magnesium germanium nitride (MgGeN2) (#14), ε_biax = +1% in the (010) plane by DFT-PBE → volume 13 Å³ per atom
Cl6HfTi (#149), under 3 GPa by PBE+D3(BJ) → volume 21 Å³ per atom
HfMoS8Zr2 (#12) by revPBE → theoretical band gap 0.0 eV
tetragonal zirconium dioxide, -1.2% uniaxial deformation along [001] by rigid-ion Morse (force field) (remark: doubtful: this method may have relaxed the cell to another structure than the given one) → energy relative to the unstrained cell 3.210 meV/atom, uniaxial stress, positive in tension -7.815 GPa
GeSi2 (#74) by DFT-PBEsol → shear modulus (Hill average) 58.24 GPa, Young's modulus (Hill average) 142.3 GPa
Pd2PtSi4Ti (#6) by PET-OMAD-S (machine-learned potential) → formation energy -0.6 eV per atom
Ge5Si3 (#25), ε_biax = -0.75% in the (100) plane by DFT-r2SCAN → volume 21 Å³ per atom
Co3SiSn3 (#8) by DFT-PBEsol → density of states within about 0.2 eV of the Fermi level 0.614 states/eV per atom
GeN2Sn (#160) by DFT-PBE → volume 18 Å³ per atom
SeTeZn2 (#21), at the lattice parameters of Mn2SeTe by DFT-PBEsol → mean distance to the nearest neighbour 2.525 Å, mean distance from the Zn site to its 4 nearest neighbours 2.555 Å
GeSi5 (P3m1), +1% biaxial strain in the (0001) plane by DFT-PBE → mean electron effective mass 0.30 electron masses
AsCoRh (#189) by MACE-MPA-0 (machine-learned potential) → volume 14 Å³ per atom [experimental value: AsCoRh (Pnma): volume 12.99 Å³/atom (diffraction)]
CaFeNbO6Sr (#216) by DFT-PBE (remark: not the ground state) → formation energy -2.5 eV per atom
AlF6KMn (#74) by PBE+U → net magnetic moment 0.0 μB per atom
CdZn2S3 (P3m1) by DFT (LDA) → volume 20 Å³ per atom
AgBr4CuRb (#131) by RPBE → volume 37 Å³ per atom
CaF7HSr3 (#38) by DFT-PBEsol (remark: doubtful) → hole mass (harmonic mean over directions) 9.060 m_e
AlLa2O6Sc (#87), ε_biax = +1% in the (100) plane by DFT-PBEsol → mean electron effective mass 0.68 electron masses
TaNb5As3P3 (Cm) by DFT-PBEsol → density of states within about 0.4 eV of the Fermi level 0.265 states/eV per atom
antimony(III) telluride (Sb2Te3), atomically thin sheet, isotropic in-plane strain of +3% by GLLB-SC → theoretical band gap 0.9 eV
WC-type niobium nitride, -1% uniaxial deformation along [0001] by DFT-r2SCAN → theoretical band gap 0.0 eV [experimental value: unstrained NbN (phase not stated): band gap 0 eV (a metal, no gap)]
CGe7Pb2Si6 (#156) by PET-OMat-S (machine-learned potential) → formation energy 0.3 eV per atom
PbSSeZn (#156), at the lattice parameters of CdZnSSe by PET-OMat-S (machine-learned potential) (remark: without LO-TO splitting) → highest zone-center phonon frequency 350 cm⁻¹
NbNiS4 (#187), ε_biax = +2.4% in the (0001) plane by DFT-PBE → density of states within about 0.2 eV of the Fermi level 0.533 states/eV per atom